Computed values

compound & space group & case & method & result & lab value \\
\hline
B3PAs2 & Imm2 & +1.6% biaxial strain in the (100) plane & GFN1-xTB (tight binding) & lowest zone-center optical phonon frequency (negative if imaginary) 171.7 cm⁻¹ & - \\
Ru1 Si1 & P213, #198 & lattice fixed to that of FeSi & DFT (PBEsol) & calculated bandgap 0.20 eV & - \\
Ga1 In1 O3 & R3c, #161 & - & WC & directionally averaged hole effective mass (harmonic mean) 1.504 mₑ & - \\
Cd1 S1 Se1 Zn1 & P3m1, #156 & ε_biax = -0.5% in the (0001) plane & HSE06@PBE & calculated bandgap 2.00 eV & Cd0.5Zn0.5S0.5Se0.5 (wurtzite, P63mc): band gap 2.43 eV (film, 300 K, optical transmission) \\